Simulation summary

With HSE06 hybrid DFT, we obtain for Ba5Te3SSe [Cm] (+3.6% shear strain between [001] and [010]) (remark: without LO-TO splitting) a highest-frequency Γ mode without LO–TO splitting of 174 1/cm.

With DFT-LDA, we obtain for α-Ti (+1% uniaxial strain along [11-20]) an electronic density of states near the Fermi level (within about 0.2 eV) of 1.229 states/eV per atom, an avg. Fermi velocity vF of 2.543 10⁵ m/s, an energy relative to the unstrained structure of 0.560 meV atom⁻¹ and a stress along the uniaxial loading direction (positive for tension) of 0.803 GPa.

With r²SCAN50, we obtain for MgCdS2 [I-42d] a calculated E_gap of 5.74 eV.

With DFT-LDA, we obtain for I [P2/c] (+2% biaxial strain in the (001) plane, other dimensions held) an energy relative to the unstrained structure of 2.700 meV atom⁻¹ and a mean biaxial stress (tension positive) of 0.548 GPa.

Calculations on BaLaAgS3 [Cmcm] with HSE06 hybrid DFT yield a calculated E_gap of 2.70 eV.

Calculations on AlInTe2 [I222] with optB86b-vdW (remark: doubtful: it includes the strain energy of another functional's geometry) yield a ΔHf of -0.22 eV per atom.

Calculations on ZrTi5Ga2N2 [Amm2] with PET-MAD-S 1.6 (machine-learned potential) yield a VRH shear modulus G of 93.16 GPa, a Hill-averaged Young's modulus of 226.6 GPa, a Poisson's ratio (Hill) of 0.216, a vL (polycrystal) of 6.615 km s⁻¹, a S-wave velocity of the polycrystalline material of 3.981 km s⁻¹ and a Debye temperature ΘD from the average sound velocity of 543.0 K.

With DFT (PBEsol), we obtain for pyrochlore Lu2V2O7 (at 9 GPa) a mean atomic volume of 10.5 A^3/atom.

Calculations on K2NiF4-type Ba2ZrO4 with DFT-LDA yield a calculated E_gap of 2.99 eV.

Calculations on In2Ga4PAs5 [Pmm2] (-3.6% uniaxial strain along [001], other dimensions held) with GLLB-SC yield a calculated direct gap Eg,dir of 0.937 eV.

With r2SCAN meta-GGA, we obtain for BaNiF6 [R-3] a ΔHf of -2.75 eV per atom.

Calculations on K3CuAg2C6 [C2/m] with r2SCAN meta-GGA yield a CBM effective mass of 0.54 m₀.

With DFT-LDA, we obtain for Ga3AlAs2Sb2 [R3m] (-1% uniaxial strain along [1-100]) an energy relative to the unstrained structure of 0.573 meV atom⁻¹ and a stress along the uniaxial loading direction (positive for tension) of -0.795 GPa.

With DD-RSH-CAM, we obtain for orthorhombic tridymite (SiO2) [C2221] a calculated direct gap Eg,dir of 11.02 eV. When SiO2 (P42/mnm) is measured, the optical gap is 8.75 eV (single crystal, 290 K, optical absorption threshold).

With DFT (PBEsol), we obtain for GaTaO4 [I4_1md] (remark: without LO-TO splitting) a highest-frequency Γ mode without LO–TO splitting of 850 1/cm.

With optB86b-vdW, we obtain for BaLaTe2 [P4/mmm] an electronic density of states near the Fermi level (within about 0.2 eV) of 0.520 states/eV per atom and an avg. Fermi velocity vF of 5.203 10⁵ m/s.

With r²SCAN+rVV10, we obtain for MgSe [P42/mnm] (+2.25% shear strain between [001] and [110]) a calculated direct gap Eg,dir of 3.243 eV. As measured, unstrained MgSe (zinc blende, F-43m) has a band gap of 4.05 eV (300 K).

Calculations on La3YS6 [P3m1] (-1.5% biaxial strain in the (11-20) plane, other dimensions held) with DFT (PBEsol) yield an energy relative to the unstrained structure of 4.904 meV atom⁻¹ and a mean biaxial stress (tension positive) of -2.189 GPa.

With DFT (PBEsol), we obtain for TaTi3C2N2 [I4/mmm] a mean atomic volume of 9.9 A^3/atom.

With vdW-DF-cx, we obtain for SrPdH2 [R-3m] a bulk modulus B0 of 41 GPa.

With DFT (PBEsol), we obtain for InAlPAs [Pmm2] (remark: without LO-TO splitting) a highest-frequency Γ mode without LO–TO splitting of 404 1/cm.

Calculations on LuIn2Ga2N5 [Imm2] with BEEF-vdW yield a CBM effective mass of 0.10 m₀.

Calculations on Cs2SeI4 [I4/mmm] (+2.4% biaxial strain in the (001) plane, other dimensions held) with r2SCAN meta-GGA yield a low-frequency dielectric constant of 6.8.

Calculations on Cs3Sc2AlSb3H3 [R3] with MS1 (remark: doubtful) yield a CBM effective mass of 1.27 m₀.

With r2SCAN meta-GGA, we obtain for AgCuIn2SeSTe2 [P1] an average distance d_avg from S to the 4 nearest atoms of 2.478 angstrom.

Calculations on SrCo2Ge2 [I4/mmm] with HSE06 hybrid DFT yield a mean atomic volume of 17.3 A^3/atom.

Calculations on ZnCd2Al2Te6 [P1] with r2SCAN meta-GGA yield a min. optical phonon freq. at Γ (imag. as negative) of 37.57 1/cm, a mean high-frequency relative permittivity of 7.014 and a static refractive index n(0) averaged over directions of 2.648.

With r²SCAN+D4, we obtain for Cu2Bi2O2SSe [P4mm] a direction-averaged hole mass mh (harmonic mean) of 0.657 m₀.

Calculations on NaCl-type SrO (+1.6% biaxial strain in the (001) plane, other dimensions held) with r²SCAN+D3(BJ)-ATM yield a min. optical phonon freq. at Γ (imag. as negative) of 187.2 1/cm, a mean high-frequency relative permittivity of 3.506, a static refractive index n(0) averaged over directions of 1.872 and an optical anisotropy Δn (ne − no) of 0.003. In the lab, unstrained SrO (Fm-3m) shows a refractive index of 1.87 (average index). In the lab, unstrained SrO (rock-salt, Fm-3m) shows an electronic permittivity of 3.45.

With r2SCAN meta-GGA, we obtain for CdRuNiPb [F-43m] a density of 12.05 g/cm^3, an average nearest-neighbor distance ⟨dNN⟩ of 2.778 angstrom, an a of 6.416 angstrom and an average Ru-site bond length (8 nearest neighbors) of 2.778 angstrom.

With DFT (PBEsol), we obtain for MnPtAg [I4mm] (remark: doubtful: the cell is unstable against strain in DFT) a stiffness matrix element C11 of 108.0 GPa, a stiffness matrix element C12 of 195.8 GPa, a stiffness matrix element C13 of 143.7 GPa, a stiffness matrix element C33 of 156.4 GPa and a stiffness matrix element C44 of 93.73 GPa.

With evGW0@PBEsol, we obtain for LaNbO4 [I4_1/a] (+3% uniaxial strain along [001]) a calculated direct gap Eg,dir of 6.697 eV. Measurements on unstrained LaNbO4 (monoclinic fergusonite, C2/c) find a band gap of 4.35 eV (powder, UV-vis diffuse reflectance).